{"compound": "ZnSe (zinc selenide)", "system": "+1.5% uniaxial strain along [001]", "expt.": "unstrained ZnSe (F-43m): band gap 2.58 eV (298 K)", "method": "PBE0-1/3", "calculated lowest direct band-gap energy E_dir [eV]": 3.637}
{"compound": "zinc-blende beryllium selenide", "space_group": "F4̄3m, cubic", "system": "+3% biaxial strain in the (001) plane", "expt.": "unstrained BeSe (zincblende, F-43m): smallest direct gap 5.5 eV (direct gap at zone centre)", "method": "HSE06", "calculated lowest direct band-gap energy E_dir [eV]": 4.912}
{"compound": "Pb₄SnTe₅", "space_group": "I4/mmm, tetragonal", "expt.": "Pb0.8Sn0.2Te (alloy, Fm-3m): band gap 0.21 eV (300 K, p-type, electrolyte contact, near-surface region, capacitance-voltage extrapolation)", "method": "PBEsol", "calculated lowest direct band-gap energy E_dir [eV]": 0.402}
{"compound": "TiSi3C4", "space_group": "P-4m2", "method": "LDA", "calculated lowest direct band-gap energy E_dir [eV]": 1.287}
{"compound": "CaCl₂I₂Rb₂", "space_group": "I4/mmm, tetragonal", "system": "at 6 GPa", "method": "HSE06", "calculated lowest direct band-gap energy E_dir [eV]": 5.342}
{"compound": "rhombohedral zinc indium sulfide", "space_group": "R3m, rhombohedral", "system": "+1% biaxial strain in the (0001) plane", "expt.": "unstrained ZnIn2S4 (R3m): band gap 2.86 eV (single crystal, optical absorption at room temperature)", "method": "DD-RSH-CAM", "calculated lowest direct band-gap energy E_dir [eV]": 1.509}
{"compound": "Pb₅Se₂Te₄Zn", "space_group": "P3m1, trigonal", "method": "HSE06", "calculated lowest direct band-gap energy E_dir [eV]": 1.452, "mh* (harmonic average over directions) [m_e]": 0.668}
{"compound": "Ca₃MoO₆", "space_group": "R3̄, rhombohedral", "method": "HSE06", "calculated lowest direct band-gap energy E_dir [eV]": 4.115}
{"compound": "Ge₃Si₆Sn", "space_group": "I4̄m2, tetragonal", "system": "-2% uniaxial strain along [110]", "method": "PBE0", "calculated lowest direct band-gap energy E_dir [eV]": 1.458, "E_strained − E_unstrained [meV per atom]": 3.148, "σ (uniaxial, tension positive) [GPa]": -2.246}
{"compound": "AlBaGaSe₄", "space_group": "Ama2, orthorhombic", "method": "LMBJ", "calculated lowest direct band-gap energy E_dir [eV]": 3.420}
{"compound": "BiGaGe₂Te₅", "space_group": "Cm, monoclinic", "system": "on the lattice of Ge2BiSbTe5", "method": "vdW-DF2", "calculated lowest direct band-gap energy E_dir [eV]": 0.613}
{"compound": "AlB₂GaIn₂P₆", "space_group": "P1, triclinic", "method": "M06-SX", "calculated lowest direct band-gap energy E_dir [eV]": 1.506}
{"compound": "GaIn₂S₆Sc", "space_group": "Pm, monoclinic", "method": "DD-RSH-CAM", "calculated lowest direct band-gap energy E_dir [eV]": 2.882}
{"compound": "Hf2N2S", "space_group": "Immm", "method": "DSH", "calculated lowest direct band-gap energy E_dir [eV]": 3.426}
{"compound": "I₂O₂Pb₂Sr", "space_group": "C2/m, monoclinic", "system": "+1% biaxial strain in the (001) plane", "method": "DD-r2SCANH+SOC", "calculated lowest direct band-gap energy E_dir [eV]": 3.793}
{"compound": "Na2LiTaS4", "space_group": "P-42m", "system": "+1% uniaxial strain along [100]", "method": "TPSSh", "calculated lowest direct band-gap energy E_dir [eV]": 4.154}
{"compound": "Ba₂N₄TiZr", "space_group": "P4mm, tetragonal", "method": "HSE06", "calculated lowest direct band-gap energy E_dir [eV]": 1.956}
{"compound": "Ga3PAs2", "space_group": "I-4m2", "system": "+1.2% biaxial strain in the (001) plane", "method": "PBE0", "calculated lowest direct band-gap energy E_dir [eV]": 2.116}
{"compound": "In4AlP4As", "space_group": "Imm2", "system": "+3% biaxial strain in the (010) plane", "method": "r2SCAN+D3(BJ)", "calculated lowest direct band-gap energy E_dir [eV]": 0.875}
{"compound": "AgAl₂NaS₄", "space_group": "I4̄, tetragonal", "method": "HISS", "calculated lowest direct band-gap energy E_dir [eV]": 4.462}
{"compound": "Cs₂InS₄Sc", "space_group": "P3̄m1, trigonal", "method": "r2SCAN0", "calculated lowest direct band-gap energy E_dir [eV]": 4.031}
{"compound": "BaO₇Te₂Zn", "space_group": "Ama2, orthorhombic", "system": "-1% biaxial strain in the (001) plane", "method": "HSE06", "calculated lowest direct band-gap energy E_dir [eV]": 3.799, "E_strained − E_unstrained [meV per atom]": 1.826, "mean in-plane stress (negative in compression) [GPa]": -2.066}
{"compound": "HfNH", "space_group": "F-43m", "method": "HSE06", "calculated lowest direct band-gap energy E_dir [eV]": 3.307}
{"compound": "CsFr₂H₃", "space_group": "I4/mmm, tetragonal", "method": "LDA", "calculated lowest direct band-gap energy E_dir [eV]": 1.672}